Simulation summary

Formula, Space group, System, measured, Functional, Remark, Cell volume per atom [Å³ per atom]
orthorhombic SiS2, -, -, volume 24.96 Å³/atom (diffraction), PET-OMAD-S+D3(BJ) (machine-learned potential), -, 22.2
FeP2S4, "Pnma, no. 62", at a pressure of 3 GPa, -, PET-OMAD-S (machine-learned potential), -, 15.4
Hf3MoN2, "Imm2, no. 44", -, -, MACE-MPA-0 (machine-learned potential), -, 14.8
InGaAl2O6, "R3, no. 146", (0001) plane strained biaxially by -1.5%, -, SevenNet-0 (machine-learned potential), -, 9.9
InGaTe2, I4/mcm, -, -, PET-MAD-S 1.6 (machine-learned potential), -, 31.3
Bi2TiAlO6, "R3, no. 146", -, -, DFT (PBEsol), -, 11.6
Li3Fe3PdO8, "R-3m, no. 166", -, -, DFT (PBEsol), -, 9.8
CaZrAg2Pb2, "P-62m, no. 189", -, -, PET-MAD-S 1.6 (machine-learned potential), -, 23.7
WMoS2Te2, P3m1, -, -, optB88-vdW, -, 22.5
Ba2LaRuS6, "R-3, no. 148", at a pressure of 1.5 GPa, -, DFT (PBE), -, 25.5
Sc2GaAl3N6, "C2/m, no. 12", -, -, PET-OMat-S (machine-learned potential), -, 9.8
TaO2, Pa-3, -, TaO2 (I41/a): volume 11.31 Å³/atom (diffraction), MACE-MPA-0 (machine-learned potential), -, 11.0
SiGeO4, "P1, no. 1", at a pressure of 4 GPa, -, DFT (PBEsol), -, 13.8
MnNbO4, "P2/c, no. 13", -, -, CHGNet 0.3.0 (machine-learned potential), not the ground state, 11.5
GaBNAs, "P-6m2, no. 187", -, -, DFT (LDA), -, 16.2
CuAu-ordered InGaSb2, -, -, -, DFT (LDA), -, 30.5